Computed values

DFT (PBE) run on monoclinic ordered K0.8Na0.2Cl in C2/m, (001) biaxial strain, ε∥ = +2%, ε⊥ = 0 finished: reciprocal of the direction-averaged inverse hole effective mass = 1.986 m₀, E_strain = 1.440 meV/atom, average in-plane normal stress (+ tensile, − compressive) = 0.773 GPa
DFT-LDA run on TiNb3Co4 in P4/mmm finished: magnetization M = 0.10 Bohr magnetons per atom
PET-OMat-S (machine-learned potential) run on tetragonal Ag1 Mn3 N1 in P-4m2, -2% equibiaxial strain in (001) (remark: doubtful) finished: E_strain = 5.451 meV/atom, average in-plane normal stress (+ tensile, − compressive) = -3.314 GPa
PET-OMat-S+D3(BJ) (machine-learned potential) run on monoclinic In1 O7 V1 Y2 in Cm finished: cell volume per atom = 15.7 Å3/atom
DFT (PBEsol) run on rhombohedral Ba1 Hf3 O6 in R32 finished: mass density = 9.594 g/cm3, mean nearest-neighbour (NN) spacing = 2.096 angstrom, a = 5.944 angstrom, c-axis lattice parameter = 13.05 angstrom, average Hf-site bond length (first coordination sphere) = 2.139 angstrom
r2SCAN meta-GGA run on BiPO4 in I41/amd (remark: without LO-TO splitting) finished: top zone-centre optical mode = 1019 cm-1; vs observed: BiPO4 (P21/c): highest zone-centre phonon 1076 cm⁻¹ (FTIR of powder)
revPBE run on Pt5CoSi2Ge in Amm2 finished: D(E) averaged from about 0.2 eV below to about 0.2 eV above EF = 0.507 states/eV per atom, spin polarisation of the electronic states near the Fermi level = -24.79 %
DFT (PBEsol) run on rhombohedral ordered GaP0.5As0.5 in R-3m finished: cell volume per atom = 17.6 Å3/atom